First-principles data

Task: estimate the DFT-PBEsol result for gamma-CuTi-type AgZr.
Answer: average volume per atom 19 Å³/atom
Measurements on it find a volume of 19.85 Å³/atom (diffraction).

Task: estimate the DFT-PBE result for Nb2PbSrO6 in No. 123 (+1% uniaxial strain parallel to [001]).
Answer: average lateral strain -0.250 %

Q: What does HSE06@PBE give for BaSrHf2O6 in P4/mmm (+2% uniaxial strain along [110], other dimensions held)?
A: The calculated direct band gap is 5.598 eV.

Q: What does DFT-PBE give for NiTiZr2Si4 in No. 6 (biaxial ε∥ = -4.5%, (100) plane)?
A: The maximum distance from Ni to its first-shell neighbors is 2.449 angstrom and the lattice strain perpendicular to the (100) planes is 4.844 %.